crystal & space group & functional & theoretical energy band gap [eV] & expt. \\
\hline
SrAg2Sn2Te4 & R-3m, No. 166 & HSE06 hybrid DFT & 1.23 & - \\
KC2N3 & P2/c & HSE06+D3 & 4.19 & - \\
TiO2 & Pnma & DD-r²SCANH & 4.21 & TiO2 (I41/amd): band gap = 3.4 eV \\
CdTi(BO3)2 & R-3, No. 148 & HSE06 hybrid DFT & 4.46 & - \\
SrSbSe2F & P21/c, No. 14 & HSE06 hybrid DFT & 1.27 & - \\
CsKSnClF3 & C2/m, No. 12 & HSE06 hybrid DFT & 4.97 & - \\
Rb2HfF6 & Fm-3m, No. 225 & HSE06 hybrid DFT & 9.35 & - \\
AgBC4N4 & P-43m, No. 215 & HSE06 hybrid DFT & 5.99 & - \\